DFT results

trigonal Mg2HgZnS4 (P3m1, No. 156)
functional: r2SCAN
cell length a: 3.995 angstrom
cell length c: 13.12 angstrom
D_calc: 4.055 g cm⁻³
avg. NN distance rNN: 2.424 angstrom

ZrInSeS (R3m)
functional: r2SCAN
cell length a: 3.656 angstrom
cell length c: 25.64 angstrom
D_calc: 5.323 g cm⁻³
avg. NN distance rNN: 2.796 angstrom

wurtzite GaN (P63mc)
functional: r2SCAN
cell length a: 3.183 angstrom
cell length c: 5.184 angstrom
D_calc: 6.114 g cm⁻³
avg. NN distance rNN: 1.946 angstrom
average distance from N to its 4 nearest neighbors: 1.947 angstrom
observed: a = 3.18, c = 5.16 Å, density 6.15 g/cm³ (wurtzite)

Cs2Cu2SSe (Amm2)
functional: r2SCAN
cell length a: 5.115 angstrom
b: 5.448 angstrom
cell length c: 15.20 angstrom
D_calc: 3.951 g cm⁻³
avg. NN distance rNN: 2.648 angstrom

palmierite-type Ba3Nb2O8 (R-3m)
functional: r2SCAN
cell length a: 6.062 angstrom
cell length c: 21.36 angstrom
D_calc: 5.319 g cm⁻³
avg. NN distance rNN: 2.030 angstrom
average distance from Nb to its 4 nearest neighbors: 1.848 angstrom
observed: a = 6.048, c = 21.289 Å (diffraction)

hexagonal dilithium peroxide, -1% uniaxial deformation along [11-20]
functional: r2SCAN
cell length a: 3.105 angstrom
cell length c: 7.585 angstrom
D_calc: 2.422 g cm⁻³
avg. NN distance rNN: 1.779 angstrom
min. O–1NN distance: 1.537 angstrom
longest O bond length in the first coordination shell: 1.537 angstrom
observed: unstrained LiO (P63/mmc): a = 3.142, c = 7.65 Å (experimental geometry quoted from Föppl); unstrained LiO (hexagonal, P63/mmc): density 2.36 g/cm³

cooperite (platinum monosulfide)
functional: r2SCAN
cell length a: 3.496 angstrom
cell length c: 6.111 angstrom
D_calc: 10.10 g cm⁻³
avg. NN distance rNN: 2.322 angstrom
average distance from Pt to its 4 nearest neighbors: 2.322 angstrom
observed: a = 3.47, c = 6.11 Å (cooperite, tetragonal), density 10.25 g/cm³

rhombohedral BiAlF6 (R-3, No. 148), external pressure of 4 GPa
functional: HSE06
cell length a: 5.020 angstrom
cell length c: 14.11 angstrom
D_calc: 5.662 g cm⁻³
avg. NN distance rNN: 1.855 angstrom
min. Bi–1NN distance: 2.264 angstrom
longest Bi bond length in the first coordination shell: 2.264 angstrom

tetragonal V3Pd2 (I4/mmm, No. 139)
functional: r2SCAN
cell length a: 2.970 angstrom
cell length c: 15.76 angstrom
D_calc: 8.740 g cm⁻³
avg. NN distance rNN: 2.565 angstrom

Ba3PtO4 (I4/mmm), -1% biaxial strain in the (001) plane
functional: r2SCAN
cell length a: 6.335 angstrom
cell length c: 7.154 angstrom
D_calc: 7.762 g cm⁻³
avg. NN distance rNN: 2.293 angstrom
min. Pt–1NN distance: 2.029 angstrom
longest Pt bond length in the first coordination shell: 2.029 angstrom

Rh3ZnGa2 (P4/mmm)
functional: r2SCAN
cell length a: 2.994 angstrom
cell length c: 8.971 angstrom
D_calc: 10.60 g cm⁻³
avg. NN distance rNN: 2.570 angstrom
average distance from Zn to its 8 nearest neighbors: 2.616 angstrom

M'-yttrium orthotantalate (P2/c, No. 13), biaxially strained by -1% in the (010) plane
functional: r2SCAN
cell length a: 5.064 angstrom
b: 5.513 angstrom
cell length c: 5.252 angstrom
D_calc: 7.610 g cm⁻³
avg. NN distance rNN: 1.967 angstrom
min. Ta–1NN distance: 1.864 angstrom
observed: YTaO4 (M' monoclinic, P2/c): density 7.55 g/cm³ (lightly doped phosphor); YTaO4 (P2/c): a = 5.109, c = 5.296 Å (powder, synchrotron X-ray diffraction, on the paper's own axes)

MgPtPd2 (P4/mmm), -1% biaxial strain in the (001) plane
functional: r2SCAN
cell length a: 3.912 angstrom
cell length c: 3.944 angstrom
D_calc: 11.89 g cm⁻³
avg. NN distance rNN: 2.766 angstrom
min. Pt–1NN distance: 2.766 angstrom
longest Pt bond length in the first coordination shell: 2.778 angstrom

NaHgSe (C2/m)
functional: r2SCAN
cell length a: 7.328 angstrom
b: 5.392 angstrom
cell length c: 8.704 angstrom
D_calc: 5.851 g cm⁻³
avg. NN distance rNN: 2.633 angstrom
average Se nearest-neighbor distance: 2.508 angstrom

tetragonal TaZnAl2 (P4/mmm, No. 123)
functional: r2SCAN
cell length a: 3.970 angstrom
cell length c: 3.869 angstrom
D_calc: 8.179 g cm⁻³
avg. NN distance rNN: 2.771 angstrom

cubic polonium(IV) oxide (Fm-3m, No. 225)
functional: HSE06
cell length a: 5.425 angstrom
D_calc: 10.03 g cm⁻³
avg. NN distance rNN: 2.349 angstrom
min. Po–1NN distance: 2.349 angstrom
longest Po bond length in the first coordination shell: 2.349 angstrom
observed: a = 5.59 Å (fluorite type), density 8.9 g/cm³